Computed values

Formula, Space group, Case, Method, Remark, Result, measured
Sc7U2S10, Pm, -, r2SCAN+rVV10, -, formation energy per atom -2.10 eV atom⁻¹, -
infinite-layer SrCuO2, "P4/mmm, no. 123", transition: Néel, PBE+U linear response, -, paramagnetic Curie temperature θ_p from linear-response theory -371 K, -
Pb1 Yb2, "P63/mmc, no. 194", -, DFT-r2SCAN, -, volume 29.1 Å³ per atom, Pb1 Yb2 (Pnma): volume 31.09 Å³/atom (diffraction)
PdTl6Pb, I4/m, -, DFT-r2SCAN, -, magnetic moment per atom 0.00 μB per atom, -
F6 Rb2 Sc1 Tl1, "F-43m, no. 216", -, r2SCAN0, -, calculated VBM–CBM gap 8.06 eV, -
Gd2CuAl, Fm-3m, -, DFT-PBE, -, formation energy per atom -0.27 eV atom⁻¹, -
rock-salt LiCl, Fm-3m, -, AFQMC on the volume (against r2SCAN), -, AFQMC volume correction -2.4 %, -
F6 Ir1 Na1 Tl2, "Fm-3m, no. 225", -, DFT-r2SCAN, -, volume 15.4 Å³ per atom, -
Bi2 Br9 Tl3, "P-3m1, no. 164", -, DFT-PBE, -, magnetic moment per atom 0.00 μB per atom, -
BaMn5Sb4, I-4m2, -, r2SCAN+rVV10, -, formation energy per atom -0.42 eV atom⁻¹, -
Ac8 Co7 O24 Te1, "R-3, no. 148", -, r2SCAN+U, -, crystal density 8.96 g/cm3; formation energy ΔE_cp relative to the most competing phases -21 meV per atom; electronic DOS g(E_F) 0.09 per eV per atom, -
As1 Ge1 Te1, "R-3m, no. 166", -, r2SCAN+D4, -, formation energy per atom -0.03 eV atom⁻¹, -
Co3 Mn1 Sc2, "R-3m, no. 166", transition: Curie, "PBE force theorem, Monte Carlo", -, T_C (magnetic force theorem) 755 K, -
Be1 O3 Zn2, "Cmc21, no. 36", -, DFT-PBE, -, calculated VBM–CBM gap 2.07 eV, -
As1 Ga1 Sc4, "I422, no. 97", -, DFT-r2SCAN, -, crystal density 4.27 g/cm3; formation energy ΔE_cp relative to the most competing phases 124 meV per atom; cohesive energy per atom 4.35 eV atom⁻¹; electronic DOS g(E_F) 0.77 per eV per atom, -
As1 Fe1 Ti1, "P-62m, no. 189", -, DFT-r2SCAN, -, max. atomic moment 2.19 μB; μ_0M_s 0.00 T; Fermi-level spin polarization magnitude 0.0 %; energy gain of the FM state over the most stable alternative spin configuration -85 meV per magnetic atom, -
RbCoF4, P4/mbm, -, DFT-HSE06, -, volume 15.4 Å³ per atom, -
Bi2 Po1 S2, "P21/c, no. 14", -, DFT-HSE06, -, calculated VBM–CBM gap 1.13 eV, -
As3 Be3 Mn1 Rb1, "P4mm, no. 99", -, r2SCAN+rVV10, -, formation energy per atom -0.38 eV atom⁻¹, -
HfFeSi, Pnma, -, DFT-r2SCAN, -, crystal density 9.75 g/cm3; formation energy ΔE_cp relative to the most competing phases -62 meV per atom; cohesive energy per atom 5.92 eV atom⁻¹; electronic DOS g(E_F) 0.21 per eV per atom, -
MgGa3, Pm-3m, -, DFT-PBE, -, magnetic moment per atom 0.00 μB per atom, -
Be1 Li2 O2, "I-42d, no. 122", -, DFT-r2SCAN, -, crystal density 2.36 g/cm3; formation energy ΔE_cp relative to the most competing phases -9 meV per atom; cohesive energy per atom 4.92 eV atom⁻¹, -
Ag1 Al1 P4 Si2, "I-4, no. 82", -, HSEsol, -, calculated VBM–CBM gap 1.84 eV, -
Al2 Ba1 Te4, "P4/nbm, no. 125", -, DFT-r2SCAN, -, shear modulus of elasticity 14 GPa; elastic modulus (E) 36 GPa, -
SmCrO3, R-3c, -, DFT-PBE, -, volume 11.4 Å³ per atom, SmCrO3 (Pm-3m): volume 11.50 Å³/atom (diffraction)
Co1 Ge1 Zn1, "F-43m, no. 216", -, DFT-r2SCAN, -, compression modulus 136 GPa, -
C3 Ca3 S1, "Cm, no. 8", -, derived from r2SCAN and from AFQMC on cohesion (with the RPA's size correction), -, volumetric cohesive energy from auxiliary-field quantum Monte Carlo 0.298 eV/Å³, -
BaMnO2, P21/c, transition: Néel, r2SCAN+U fit to orders, -, Curie–Weiss temperature Θ_CW from exchange parameters fitted to magnetic orderings -689 K; width of the magnon spectrum from mapping the energies of magnetic orders onto a spin model 65 meV; magnon velocity v_m by energy-mapping analysis 21.0 km s⁻¹, -
Cu1 O8 Sc1 W2, "P-1, no. 2", -, DFT-r2SCAN, -, crystal density 7.02 g/cm3; formation energy ΔE_cp relative to the most competing phases 28 meV per atom; cohesive energy per atom 6.27 eV atom⁻¹, -
Dy1 Mg1 Pb1 Rh1, "F-43m, no. 216", -, DFT-r2SCAN, 4f moments left out, magnetic moment per atom 0.00 μB per atom, -
As3 Co1 Fe2 Mn3, "Amm2, no. 38", -, DFT-PBE, -, volume 13.0 Å³ per atom, -
Cr1 Cu2 Ni4 Sb1, "I4/mmm, no. 139", -, DFT-PBE, -, max. atomic moment 2.93 μB; μ_0M_s 0.44 T; Fermi-level spin polarization magnitude 16 %; energy gain of the FM state over the most stable alternative spin configuration 63 meV per magnetic atom, -